Calculated properties

Q: What does DFT (PBEsol) give for Nb3NiSi4 (Pm)?
A: The energy of formation is -0.51 eV per atom.

Experimentally, Ta2O5 (β, orthorhombic) has a formation enthalpy of -2047.3 kJ/mol, or -3.0313 eV/atom.
Q: What does DFT (PBE) give for Ta2O5 (Pbam) (remark: doubtful: it includes the strain energy of another functional's geometry)?
A: The energy of formation is -2.74 eV per atom.

Q: What does DFT (PBE) give for Pb2HfTiO6 (P4/mmm)?
A: The energy of formation is -2.40 eV per atom.

Task: estimate the DFT (PBEsol) result for In2YAlN4 (Pm).
Answer: energy of formation -0.73 eV per atom

Q: What does PET-OMat-S (machine-learned potential) give for Mo3P (I-42m)?
A: The energy of formation is -0.34 eV per atom.

Task: estimate the PBE+U result for Cu2MnNiF7 (Imma).
Answer: energy of formation -2.06 eV per atom

As measured, CaZn2 (Imma) has a formation enthalpy of -22.5 kcal/mol (298 K).
Task: estimate the PET-OMat-S (machine-learned potential) result for CaZn2 (P63/mmc).
Answer: energy of formation -0.28 eV per atom

When MoN (phase not stated) is measured, the formation enthalpy is -17 kcal/mol.
Q: What does DFT (r2SCAN) give for MoN (P63/mmc)?
A: The energy of formation is -0.50 eV per atom.

Task: estimate the r2SCAN+D3(BJ) result for In3B5N8 (P3m1).
Answer: energy of formation 0.12 eV per atom

Q: What does MACE-MPA-0+D3(BJ) (machine-learned potential) give for MgZnO2 (P3m1)?
A: The energy of formation is -2.23 eV per atom.

As measured, NiPt (P4/mmm) has a formation enthalpy of -19 kJ/mol (298 K, calorimetry).
Task: estimate the DFT (r2SCAN) result for NiPt (R-3m) (remark: doubtful: it includes the strain energy of another functional's geometry).
Answer: energy of formation -0.07 eV per atom

Q: What does rev-vdW-DF2 give for Sc2Ge3S6 (R3m)?
A: The energy of formation is -1.10 eV per atom.

Q: What does r2SCAN+D3(BJ) give for Al2NP (P3m1)?
A: The energy of formation is -0.86 eV per atom.

Q: What does DFT (PBE) give for Y2TiO5 (Cmcm)?
A: The energy of formation is -3.39 eV per atom.

Task: estimate the vdW-DF-cx result for CuAuBrI (Pmm2).
Answer: energy of formation -0.10 eV per atom

Task: estimate the SevenNet-l3i5 (machine-learned potential) result for Sb3S4 (P63/m).
Answer: energy of formation -0.11 eV per atom

Task: estimate the DFT (PBE) result for HfZr2GeO8 (Pmm2).
Answer: energy of formation -2.86 eV per atom

Task: estimate the DFT (PBE) result for ordered Ga0.5In0.5N (R-3m).
Answer: energy of formation 0.21 eV per atom

Task: estimate the r2SCAN+D3(BJ) result for ordered PtS0.75Se1.25 (P3m1) (P3m1 order with 38% unlike pairs).
Answer: energy of formation -0.45 eV per atom

Q: What does DFT (PBE) give for Pb2Si3C3Sn2 (R3m)?
A: The energy of formation is 0.42 eV per atom.

Q: What does DFT (r2SCAN) give for Ru2FeV (Fm-3m) (remark: doubtful: it includes the strain energy of another functional's geometry)?
A: The energy of formation is -0.21 eV per atom.

Q: What does PET-OMAD-S (machine-learned potential) give for InSc2AlN4 (P2/m)?
A: The energy of formation is -1.25 eV per atom.

Q: What does optB88-vdW give for Hf2NbN3 (P-3m1) (remark: doubtful: it includes the strain energy of another functional's geometry)?
A: The energy of formation is -1.72 eV per atom.

Q: What does rev-vdW-DF2 give for Cu2SnHfO4 (Cm)?
A: The energy of formation is -1.65 eV per atom.

Q: What does DFT (PBEsol) give for Ba2Li2CS (P-6m2)?
A: The energy of formation is -0.41 eV per atom.

Task: estimate the MACE-MPA-0 (machine-learned potential) result for ordered In0.6Al0.4P (Imm2).
Answer: energy of formation -0.39 eV per atom

Q: What does LAK give for ordered Ge0.5Si0.5O2 (P-6m2) (remark: doubtful: it includes the strain energy of another functional's geometry)?
A: The energy of formation is -2.38 eV per atom.

Q: What does DFT (LDA) give for Fe6PtNi (P4/mmm) (remark: doubtful: it includes the strain energy of another functional's geometry)?
A: The energy of formation is 0.05 eV per atom.

Task: estimate the PET-OMat-S (machine-learned potential) result for Eu6ZnIn (P-6m2).
Answer: energy of formation -0.15 eV per atom

Q: What does MACE-MPA-0 (machine-learned potential) give for Mn2Co2N (Cmmm)?
A: The energy of formation is -0.13 eV per atom.

Q: What does SevenNet-l3i5 (machine-learned potential) give for LaScNb2O8 (C2)?
A: The energy of formation is -2.99 eV per atom.

Q: What does DFT (LDA) give for ordered Cd0.5Zn0.5H2 (Cmmm)?
A: The energy of formation is 0.14 eV per atom.